Calculated properties

- CaPtAl [Pnma], (201) surface: r2SCAN work function Φ 3.35 eV
- RbTiTe2 [#166]: PBEsol (remark: the magnetic order is undecided) magnetic moment 0.00 μB/atom
- LiNbO3-type LiTaO3(11-20) surface, against: InP: r2SCAN+rVV10 (remark: a learned potential puts a cut that couldn't be used 0.36 J/m² lower) VBM depth below vacuum (semi-local functional) 8.30 eV, EA (semi-local DFT) 3.96 eV
- Sr6GeAsN2 [Pmn21]: r2SCAN elastic shear modulus 25 GPa, Young's modulus of elasticity 63 GPa
- AgCu9Be5Si5Te20 [#82]: HSE06 calculated bandgap 1.21 eV
- Li2CaMgAl2N4 [#2]: PBEsol ΔSCF, scaled to measurement estimated position of the lowest-energy 4f–5d absorption of trivalent cerium 1.83 eV
- PrNiSn3 [#65]: r2SCAN B0 80 GPa
- Rb2CdO2 [Pbcn]: HSE06 calculated bandgap 2.76 eV
- HfTiPd6 [P63/mmc]: r2SCAN density 11.74 g/cm3, decomposition energy ΔEd (compound minus competing phases) 12 meV/atom, E_coh 5.21 eV/atom, N(EF) 0.21 per eV per atom
- Ga2HfSe2S2 [P-3m1]: r2SCAN elastic shear modulus 17 GPa, Young's modulus of elasticity 42 GPa
- Rh2Mo3O12 [R-3]: r2SCAN magnetic moment 0.00 μB/atom
- BiScO4 [#2]: r2SCAN+rVV10 atomic volume 12.7 Å3/atom
- Be15Al2Si15P32 [#81]: LAK formation energy from the elements -0.46 eV/atom
- Rb4Ba4TiNb2WO15(O2) [#1]: HSE06 calculated Eg (direct) 4.85 eV, calculated band gap including spin-orbit coupling 4.82 eV
- NbFeGe2 [Pbam]: r2SCAN elastic shear modulus 85 GPa, Young's modulus of elasticity 216 GPa
- La2Zn2O5 [#46]: r2SCAN calculated bandgap 1.98 eV
- TaNi2Te2 [#62]: r2SCAN atomic volume 20.8 Å3/atom; vs measured: volume 19.68 Å³/atom (diffraction)
- LaNi2SbP(201) surface [#129], non-spin-polarized: r2SCAN work function Φ 3.42 eV
- ThZr2N4 [#62], neutral N vacancy, at the N-rich extreme: r2SCAN formation energy 2.18 eV
- GeSi8C9 [#119]: r2SCAN+rVV10 formation energy from the elements -0.25 eV/atom
- Be2Ge2AsP3 [#7]: G0W0 with spin-orbit coupling calculated bandgap 1.55 eV
- RhAuZn [Pmma]: r2SCAN density 13.59 g/cm3, decomposition energy ΔEd (compound minus competing phases) 74 meV/atom, E_coh 3.64 eV/atom, N(EF) 0.44 per eV per atom
- AlB2P3 [#9]: r2SCAN atomic volume 14.3 Å3/atom
- LiAgMg2Pd(PO4)2(SO4) [#15], (110) surface, slab: large: the study of adsorption in HSE06 (starting from r2SCAN+rVV10's structures) energy of adsorption of CO from the Heyd–Scuseria–Ernzerhof (HSE06) functional -0.95 eV